First-principles data

Measurements on NbAu2 (P6/mmm) find a volume of 16.69 Å³/atom (diffraction). According to DFT-HSE06, NbAu2 [I4/mmm] has an atomic volume of 17.4 Å3/atom.

At the DFT-PBEsol level, Nb3Pt2V3 [R32, No. 155] shows an elastic stiffness c44 of 113.2 GPa, a Hill-averaged Poisson ratio of 0.320, a polycrystalline longitudinal elastic wave velocity v_l of 5.594 km/s, a polycrystalline transverse sound velocity of 2.877 km/s and a Debye characteristic temperature from elastic data of 387.1 K.

According to DFT-r2SCAN, Sc2Mg [Cmcm] has an atomic volume of 23.9 Å3/atom.

At the r²SCAN+D3(BJ) level, Au4H4SeS3 [Cm] (-1.6% biaxial strain in the (100) plane) shows a lowest Γ-point phonon frequency excluding acoustic modes (imaginary reported as negative) of 34.54 1/cm.

At the DFT-r2SCAN level, KLiO2Zn [P3m1, No. 156] shows a unit-cell parameter a of 3.349 angstrom, a c of 6.465 angstrom, a theoretical density of 3.792 g/cm^3 and a mean NN distance of 2.117 angstrom.

At the PET-OMAD-S (machine-learned potential) level, AsCuMg [P63/mmc, No. 194] shows a lowest Γ-point phonon frequency excluding acoustic modes (imaginary reported as negative) of -70.33 1/cm.

At the DFT-r2SCAN level, CScTeY [P-3m1, No. 164] shows an E_f of -1.08 eV per atom.

At the DFT-HSE06 level, Ga2Hg2Sr [I4/mmm, No. 139] shows a density of states within about 0.2 eV of the Fermi energy of 0.371 states/eV per atom.

According to DFT-HSE06, PtSnZn [F-43m, No. 216] (on the lattice of MgPtSn) has a density of states within about 0.2 eV of the Fermi energy of 0.344 states/eV per atom and a Fermi-surface average of v_F of 12.24 10⁵ m/s.

According to r²SCAN+D4, Cu2S5Sr2Th [C2/m, No. 12] has an atomic volume of 22.1 Å3/atom.

According to DFT-PBEsol, GaIr7 [Fm-3m, No. 225] has an atomic volume of 14.0 Å3/atom.

Measurements on Rb (Im-3m) find a volume of 88.37 Å³/atom (77 K, diffraction). At the DFT-r2SCAN level, bcc Rb shows an atomic volume of 94.6 Å3/atom.

At the DFT-r2SCAN level, RhPtZnCd [Pmmm] (on the lattice of RhPtZnIn) shows a density of states within about 0.2 eV of the Fermi energy of 0.406 states/eV per atom, a direction-averaged Drude plasma frequency of 5.706 eV and an orientationally averaged ρλ figure of merit of 11.64 10⁻¹⁶ Ω m².

According to DFT (LDA), YNbO4 [I41/amd] has a hole effective mass (harmonic mean over directions) of 1.497 m_0.

According to BEEF-vdW, Cu2Ga2MgSc [P-3m1, No. 164] has an atomic volume of 16.7 Å3/atom.

According to DFT-HSE06, CuV7 [Im-3m, No. 229] has a density of states within about 0.2 eV of the Fermi energy of 0.969 states/eV per atom.

At the r²SCAN+rVV10 level, Pt3S2Se4 [P3m1, No. 156] shows an isotropic shear modulus μ (Hill approximation) of 31.63 GPa, a Hill Young's modulus E_H of 77.30 GPa, an elastic stiffness c11 of 187.9 GPa, an elastic stiffness c12 of 58.52 GPa, an elastic stiffness c13 of 28.46 GPa and an elastic stiffness c33 of 23.05 GPa.

At the optB88-vdW level, Al4PAsSb2 [R3m] (+3.6% shear strain between [1-100] and [11-20]) shows a calculated E_g of 0.35 eV.

According to DFT-PBEsol, PbSe2Te2Zn3 [Amm2, No. 38] (on the lattice of PbCd3Se2Te2) (remark: without LO-TO splitting) has a top zone-centre optical mode of 166 1/cm.

According to HSE12, SnGe2 [P-3m1] (+0.5% biaxial strain in the (0001) plane) has a density of states within about 0.2 eV of the Fermi energy of 0.021 states/eV per atom, a strain energy per atom of 0.610 meV per atom and an average in-plane normal stress (+ tensile, − compressive) of 0.710 GPa.

According to DFT-PBEsol, Ca2CoRh3 [R-3m, No. 166] has a K_0 of 130 GPa.

At the DFT-HSE06 level, Mg4S2Te3Zn [Imm2, No. 44] shows a calculated E_g of 2.63 eV.

At the DFT-PBEsol level, MgHg3S2SeTe [Cm] shows a K_0 of 42 GPa.

At the DFT-PBEsol level, Ni8Sn [I4/mmm, No. 139] shows an atomic volume of 11.3 Å3/atom.